SnGe (space group P63mc); GFN1-xTB (tight binding) (remark: without LO-TO splitting); top zone-centre optical mode 235 cm⁻¹
NdLaCrGa₆ (space group #216); PET-OMat-S (machine-learned potential) (remark: without LO-TO splitting); top zone-centre optical mode 231 cm⁻¹
ω-titanium, P = 8 GPa; GGA-PBE (remark: without LO-TO splitting); top zone-centre optical mode 234 cm⁻¹
In₃GaSe₃S, nanosheet, in-plane strain: +1.5%, biaxial; PET-OMAD-S (machine-learned potential) (remark: without LO-TO splitting); top zone-centre optical mode 286 cm⁻¹
indium monoantimonide-I, +3% biaxial strain in (001), no Poisson relaxation; GGA-PBEsol (remark: without LO-TO splitting); top zone-centre optical mode 162 cm⁻¹ [measured: unstrained InSb (zincblende, F-43m): highest zone-centre phonon 179.6 cm⁻¹ (300 K, polarized micro-Raman)]
NbW₄MoC₆ (space group #187); PET-MAD-S 1.6 (machine-learned potential) (remark: without LO-TO splitting); top zone-centre optical mode 787 cm⁻¹
titanium monosilicide (space group #65); optB88-vdW (remark: without LO-TO splitting); top zone-centre optical mode 349 cm⁻¹
ThTc₂Si₂ (space group #139), +0.8% equibiaxial strain in (001); r²SCAN (remark: doubtful: the k-mesh, or the interpolation on it, may be too coarse; without LO-TO splitting); top zone-centre optical mode 384 cm⁻¹